With rev-vdW-DF2, we obtain for Mo4SSeTe6 [Pm, monoclinic] (-0.75% uniaxial strain along [010]) a lattice constant a of 5.988 Å, a lattice constant b of 3.431 Å, a lattice constant c of 13.89 Å, a density of 7.337 g/cm³, a mean distance to the nearest neighbour of 2.604 Å and a shortest distance from S to its first shell of neighbours of 2.418 Å. With DFT (PBEsol), we obtain for MoOS [Cmmm] an energy of formation of -1.25 eV per atom. Calculations on ZrOS (zirconium oxide sulfide) [F-43m, cubic] with r2SCAN meta-GGA (remark: doubtful: the cell is unstable against strain in DFT) yield an elastic constant C11 of 301.7 GPa, an elastic constant C12 of 77.20 GPa and an elastic constant C44 of -2208 GPa. Calculations on NiCrSe2 [P-3m1, trigonal] with WC yield a density of states within about 0.2 eV of the Fermi level of 0.594 states/eV per atom, a spin polarisation near the Fermi level of 52.63 % and a largest spin moment on one atom of 2.813 μB. With r2SCAN meta-GGA, we obtain for Li5AsO [F-43m, cubic] a mean electron mass of 0.17 electron masses. Calculations on Zr3TaSi2Ge2 [Pm, monoclinic] with vdW-DF-cx (remark: doubtful: it includes the strain energy of another functional's geometry) yield an energy of formation of -0.74 eV per atom. Calculations on hexagonal zinc telluride [P63mc, hexagonal] with DFT (PBE) (remark: without LO-TO splitting) yield a top optical phonon of 171 cm⁻¹. Experimentally, ZnTe (zinc blende, F-43m) has a highest zone-centre phonon of 177 cm⁻¹ (single crystal, 300 K, off-resonance Raman). Calculations on Ti2HfSiO8 [Pmmm, orthorhombic] with DFT (PBEsol) yield a calculated smallest direct gap of 1.304 eV. With DFT (PBE), we obtain for Sn2CdZnO4 [Pm] a mean electron mass of 0.52 electron masses. Calculations on L10 MnIr (+2.4% biaxial strain in the (110) plane) with DFT (PBE) yield a lattice constant a of 2.720 Å, a lattice constant c of 3.697 Å, a density of 15.02 g/cm³, a mean distance to the nearest neighbour of 2.639 Å, a shortest distance from Mn to its first shell of neighbours of 2.639 Å and a longest distance from Mn to its first shell of neighbours of 2.720 Å. Experimentally, unstrained MnIr (P4/mmm) has a = 2.726, c = 3.643 Å (diffraction). With revPBE, we obtain for an atomically thin sheet of SnNiO2Cl2 (+1.5% uniaxial strain along a shortest lattice vector) a net moment of 0.33 μB per atom. Calculations on nitratine (nitrate of soda) (at 2 GPa) with DFT (PBEsol) (remark: without LO-TO splitting) yield a top optical phonon of 1429 cm⁻¹. When NaNO3 (R-3c) is measured, the highest zone-centre phonon is 1384 cm⁻¹ (powder, film, micro-Raman). Calculations on In2O (diindium monoxide) [Pn-3m, cubic] with DFT-LDA yield a volume of 20.5 Å³ per atom. Calculations on NbW3S8 [Imm2] with rev-vdW-DF2 yield an energy of formation of -1.03 eV per atom. With PBE+U, we obtain for MoCo6Ba4O16 [Fmm2, orthorhombic] a net moment of 0.00 μB per atom. Calculations on an atomically thin sheet of RuIrCl6 with DFT (PBEsol) yield a work function of 5.82 eV.